- ZrSiN2O (Cc, No. 9): DFT (PBE) compression modulus 126 GPa
- Nb4VSe8 (P63/mmc): DFT (PBEsol) magnetic moment 0.13 μ_B/atom
- Sr2ZrNbO6 (P4/mmm, No. 123): DFT (r2SCAN) lattice parameter a 4.093 Å, unit-cell parameter c 8.200 Å, mass density 5.503 g/cm^3, mean nearest-neighbor separation 2.202 Å, shortest O–neighbor distance in the first coordination shell 2.007 Å, longest O–X distance (X = first-shell neighbor) 2.093 Å
- Bi4O4TeSe (Cmmm, No. 65): LAK calculated min. direct gap 1.477 eV
- CoNiB2 (Pmn2_1, No. 31), -0.5% uniaxial deformation along [100]: PET-OMat-S (machine-learned potential) strain energy E_s 0.171 meV/atom, tension-positive uniaxial stress -1.374 GPa
- L10 CoPt: DFT (r2SCAN) lowest zone-center optical phonon frequency (negative if imaginary) 155.4 1/cm
- BaCa2PAs (P4mm), -0.8% biaxial strain in the (100) plane: DFT (PBE) strain energy E_s 0.930 meV/atom, mean in-plane stress σ_∥ (positive = tensile) -0.479 GPa
- Cs4PbCl6 (R-3c, No. 167), (11-20)-plane biaxial strain: -0.8%: HSEsol calculated min. direct gap 5.203 eV; vs measured: unstrained Cs4PbCl6 (R-3c): optical gap 4.37 eV (optical absorption)
- PbSiS3 (R3c, No. 161), +2% uniaxial deformation along [0001]: DFT (PBEsol) calculated energy band gap 1.45 eV
- WMoS4 (P-6m2, No. 187), +1.2% uniaxial deformation along [11-20]: PBE+D3(BJ) (remark: without LO-TO splitting) highest Γ-point phonon frequency 465 1/cm
- Pb2ZrHfO6 (Fm-3m, No. 225): SevenNet-0 (machine-learned potential) volume 14.6 Å³/atom
- Zr2V3N5 (R-3m, No. 166): DFT (PBE) magnetic moment 0.02 μ_B/atom
- LiNbCl6 (R-3, No. 148): vdW-DF electron band mass 1.88 m_e
- TiTa2NbC4 (P2/m, No. 10), +1.6% uniaxial deformation along [010]: PBEsol+SOC DOS near E_F (about ±0.2 eV) 0.338 states/eV per atom
- AlIn2GaAs2Bi2 (Pmm2, No. 25): DFT (LDA) lowest zone-center optical phonon frequency (negative if imaginary) 30.57 1/cm
- TaW6 (Fmmm, No. 69), (010)-plane biaxial strain: +2%: DFT (PBE) volume 16.7 Å³/atom
- monoclinic Ga2S3 (Cc, No. 9): DFT (r2SCAN) ε(0) 9.3; vs measured: Ga2S3 (γ, F-43m): static permittivity 7.5 (298 K, infrared reflectivity)
- BaAl2ZrO6 (P4/mmm, No. 123): DFT (PBE) (remark: doubtful: it includes the strain energy of another functional's geometry) E_form -2.84 eV atom⁻¹
- LaPt2Si2 (P4/nmm, No. 129): DFT (PBEsol) volume 17.9 Å³/atom
- PtNi3 (Pm-3m, No. 221), fixed MnNi3 cell: MACE-MPA-0 (machine-learned potential) polycrystalline shear modulus in the Voigt-Reuss-Hill approximation 124.2 GPa, VRH Young's modulus 329.6 GPa, elastic tensor component C11 422.8 GPa, elastic tensor component C12 263.1 GPa, elastic tensor component C44 167.1 GPa
- Tl2LiInCl6 (P-3m1, No. 164), +1% uniaxial deformation along [0001]: HSE06@PBE calculated min. direct gap 4.906 eV
- Zn2NBr, sheet, -2% biaxial strain in its plane: DFT (PBE) strain energy E_s 8.631 meV/atom, avg. in-plane σ_2D (tension > 0) -2.644 N/m
- Mn3CuO4 (R-3m, No. 166): SCAN DOS near E_F (about ±0.2 eV) 0.341 states/eV per atom, near-E_F spin polarization 99.80 %, maximum site-projected spin moment 4.458 μ_B
- ZrPtS4 (P3m1, No. 156): HSE06@PBE calculated energy band gap 1.21 eV
- Lu2YN3 (Immm, No. 71): SevenNet-0 (machine-learned potential) volume 13.9 Å³/atom
- SnSi7C8 (P3m1, No. 156): DFT (PBE) volume 11.2 Å³/atom
- VFe2Al (Fm-3m), -1.5% uniaxial strain along [001]: DFT (PBEsol) volume 11.1 Å³/atom
- hexagonal ZnTe (P6_3mc, No. 186): DFT (PBEsol) mass density 5.739 g/cm^3, mean nearest-neighbor separation 2.626 Å, lattice parameter a 4.279 Å, unit-cell parameter c 7.043 Å, mean distance d_avg of the 4 nearest atoms from the Zn site 2.627 Å; vs measured: a = 4.31, c = 7.09 Å (wurtzite, 298 K); ZnTe (zincblende, F-43m): density 5.636 g/cm³
- Sn6TeS2Se3 (Cm, No. 8): PET-OMAD-S (machine-learned potential) compression modulus 30 GPa
- In5Al2PAs6 (Imm2, No. 44), (001)-plane biaxial strain: -1%: DFT (PBEsol) volume 26.0 Å³/atom
- ZrMoSe2Te2 (Pm, No. 6), fixed TiMoSe2Te2 cell: DFT (LDA) calculated energy band gap 0.00 eV
- WMoSe3Te (P3m1, No. 156), -2.4% uniaxial deformation along [0001]: PBE+D3(BJ) calculated energy band gap 0.52 eV